Simulation summary

* CrSBr (P-3m1): HSE06 calculated VBM–CBM gap 1.80 eV [measured: CrSBr (Pmmn): band gap 1.5 eV (single crystal, direct, approximate value)]
* Ga3YO6 (C2/c): r2SCAN density 5.68 g/cm³, cohesion energy 5.51 eV/atom
* HfYLaSe5 (P4/nmm): r²SCAN+rVV10 formation energy per atom -1.72 eV/atom
* Ca2SBr2 (P-3m1): diffusion Monte Carlo on cohesion (with LDA's fixed nodes) DMC cohesive energy 4.30 eV/atom
* Fe4CoIr3 (Im-3m): r2SCAN stabilisation energy of spiral magnetic order with respect to the lowest-energy collinear order 0.0 meV per magnetic atom, twist rate of the spin spiral 0 ° per nm, departure from collinearity between the closest mutually rotated neighbouring moments in the spiral 0.00 deg
* ScAg2Sn (P3m1): r2SCAN density 7.68 g/cm³, E_compound − E_competing phases 20 meV/atom, cohesion energy 3.61 eV/atom, DOS(E_F) 0.23 per eV per atom
* Fe3MnNb2 (P63/mmc): r2SCAN density 8.22 g/cm³, E_compound − E_competing phases 36 meV/atom, cohesion energy 5.05 eV/atom, DOS(E_F) 0.76 per eV per atom
* cubic Na3PSe4: r2SCAN formation energy per atom -0.91 eV/atom
* Bi2Se3 (Fddd): r²SCAN+D4 mean atomic volume 31.0 Å3/atom [measured: Bi2Se3 (R-3m): volume 28.38 Å³/atom (diffraction)]
* Cr2WO4Cl4 (I41/amd): HSE06 mean AM spin splitting at the HSE06 level 0.045 eV
* BaK3Cl5 (Pmm2): r2SCAN net magnetization 0.00 μ_B/atom
* NiGe6 (P-3m1): r2SCAN formation energy per atom -0.03 eV/atom
* CuOHBr (P-1): r²SCAN+rVV10 calculated VBM–CBM gap 0.90 eV
* FeMn2GeO6 (Pna21): r²SCAN+U modulus of elasticity in shear 62 GPa, Young's modulus (Y) 163 GPa
* SnCu2PS4F (P-1): r²SCAN+rVV10 net magnetization 0.00 μ_B/atom
* Bi2Ba5O2 (P4/mmm): G0W0 from HSE06 with spin-orbit coupling signed inversion gap at the G0W0 level (negative when bands are inverted) 0.65 eV, G₀W₀ margin of the topological class 0.65 eV, lasting inversion energy E_inv at the G_0W_0 level 0.65 eV
* Tl2BaGeTe4 (I-42m): r2SCAN net magnetization 0.00 μ_B/atom
* TlLiGe7 (P-43m): r2SCAN modulus of elasticity in shear 36 GPa, Young's modulus (Y) 88 GPa
* BiVTa2 (Pm): r²SCAN+rVV10 (remark: the magnetic order is undecided) net magnetization 0.01 μ_B/atom
* Nb2TiSrN5 (Cmcm): r²SCAN+rVV10 net magnetization 0.00 μ_B/atom
* TaMg3O5 (Cm): r2SCAN calculated VBM–CBM gap 1.83 eV
* Cd5Hg3Tl2Te9 (Cm): r²SCAN+rVV10 density 6.93 g/cm³, E_compound − E_competing phases 24 meV/atom, cohesion energy 2.26 eV/atom
* Na2FeMoO4 (P2/m): r²SCAN+U mean atomic volume 11.2 Å3/atom
* Ta7Zr2Sc2C9 (P-1): r2SCAN density 10.75 g/cm³, E_compound − E_competing phases 27 meV/atom, cohesion energy 7.98 eV/atom, DOS(E_F) 0.32 per eV per atom